compound, symmetry, system, experiment, theory, remark, result
MgLaCu2Al, I-4m2, "(100) surface plane, 4.1 Å slab", -, DFT-HSE06, -, work function φ 3.0 eV
Ag3GaTe4, I-42m, "substitutional selenium impurity at the tellurium site (Se_Te), site fraction 1/16", -, DFT-HSE06, -, "near-Fermi-level density of states (DOS, window half-width ≈ 0.4 eV) 0.529 states/eV per atom"
digallium pentatelluride (Ga2Te5), I4/m, "substitutional tungsten impurity at the tellurium site (W_Te) (4-fold site), site fraction 1/20", "Ga2Te5 (I4/m): smallest direct gap = 1.36 eV (film, optical absorption corrected for scattering)", DD-PBE0, -, calculated largest spacing between adjacent energy levels near the Fermi level 0.949 eV; calculated highest occupied to lowest unoccupied eigenvalue gap 0.949 eV; total magnetic moment per cell 4 Bohr magnetons; maximum site-projected spin moment 2.860 Bohr magnetons
palmierite-type barium orthovanadate, -, "substitutional germanium impurity at the vanadium site (Ge_V), site fraction 1/8", -, vdW-DF-cx, doubtful: it includes the strain energy of another functional's geometry, substitution energy E_sub 6.2 eV
ordered Ga0.75Al0.25P0.5Sb0.5, P3m1, "(11-20) surface plane, 10.2 Å slab", -, DFT-HSE06, -, calculated band gap 1.4 eV
CeNi2As2, P4/nmm, "neutral missing nickel atom (v_Ni) (5-fold site), 30-atom simulation cell, with respect to the elemental phases", -, MACE-MPA-0 (machine-learned potential), -, formation enthalpy 0.7 eV
Hf2VS4Se2, C2/m, "ultrathin sheet, 2 ML", -, optB86b-vdW, -, net spin moment 0.1 μB per atom
MgMnBi2S4Cl2, C2/m, -, -, PET-OMat-S (machine-learned potential), not the ground state, E_f -0.9 eV per atom
cinnabar (mercury(II) sulfide), P3221, "substitutional bismuth impurity at the sulfur site (Bi_S), site fraction 1/12", -, DFT (LDA), doubtful, total magnetic moment per cell 0.000 Bohr magnetons; maximum site-projected spin moment 0.000 Bohr magnetons
Mg2TiAu3, P4/mmm, "(101) surface plane, 12.0 Å slab", -, MS-PBEl, -, work function φ 3.9 eV
CdFeC2O6, R-3, "substitutional boron impurity at the carbon site (B_C), site fraction 1/8", -, DFT-r2SCAN, -, total magnetic moment per cell 17 Bohr magnetons; maximum site-projected spin moment 3.821 Bohr magnetons
ordered In0.2Al0.8As0.4Sb0.6, Cm, -, -, PET-MAD-S 1.6 (machine-learned potential), -, average volume per atom 28 A^3/atom
Ir3Ni, P4/mmm, "(110) surface plane, 7.6 Å slab", -, PET-OMat-S (machine-learned potential), -, surface energy 2.7 J/m^2
Sr2IrAuIn4, Amm2, "(010) surface plane, 4.5 Å slab", -, DFT-HSE06, -, calculated band gap 0.0 eV
Fe2Co3Ir7, Cmmm, -, -, PBEsol+DMFT, -, largest paramagnetic-state d-shell local moment at long times 1.614 Bohr magnetons; highest instantaneous on-site magnetic moment of the d electrons 2.342 Bohr magnetons; m*/m_band 2.071
Ti5In, Amm2, "(010) surface, 7.3 Å film", -, MACE-MPA-0 (machine-learned potential), -, surface energy 1.6 J/m^2